First-principles data

Ag1 P1 Pd5 (P4/mmm) by r2SCAN -> formation energy -0.33 eV/atom
B4 Mo1 (R3̄m) by r2SCAN -> formation energy -0.22 eV/atom
Si1 V1 (P2₁3) by r2SCAN -> density 5.02 g/cm³, energy above competing phases 104 meV/atom, cohesive energy 5.12 eV/atom, states at Fermi level 0.42 per eV per atom
rock-salt YAs (Fm-3m) by r2SCAN -> volume 24.7 Å³/atom; vs experiment: volume 24.21 Å³/atom (diffraction)
Tc1 Ti2 W4 (Amm2) by r2SCAN -> theoretical band gap 0.00 eV
O7 Pb2 Ta2 (Ima2) by HSE06, of the electrons alone, at long wavelengths -> birefringence 0.027, refractive index 2.306
Er2 O1 S2 (P2₁/c) by r2SCAN -> density 7.40 g/cm³, energy above competing phases 16 meV/atom
Li2CdTeI2 (Imm2) by r2SCAN+rVV10 -> formation energy -1.00 eV/atom
H3 K1 Na2 (P3̄m1) by HSE06 -> theoretical least direct gap 4.57 eV
Fe1 Mo2 S4 (C2/c) by r2SCAN -> theoretical least direct gap 0.41 eV
H4 Li2 Mg1 (P4₁22) by r2SCAN -> formation energy -0.37 eV/atom
Sb1 Tb1 Te1 Zn1 (P3m1) by HSE06 (remark: 4f levels left out) -> theoretical least direct gap 1.62 eV